PET-OMat-S (machine-learned potential) run on pyrite-type platinum dibismuthide [Pa-3, No. 205] finished: V/N = 26.6 Å^3/atom; vs experiment: volume = 25.08 Å³/atom (diffraction)
PBE run on Ge3H, isolated sheet, with Br for the outermost H finished: IP = 5.15 eV
revPBE run on rock-salt YSb [Fm-3m] finished: average DOS within approximately ±0.2 eV of the Fermi level = 0.143 states/eV per atom
LDA run on AlBN2(11-20) slab [R3m, No. 160], 8.6 Å film finished: CBM depth below vacuum = 2.99 eV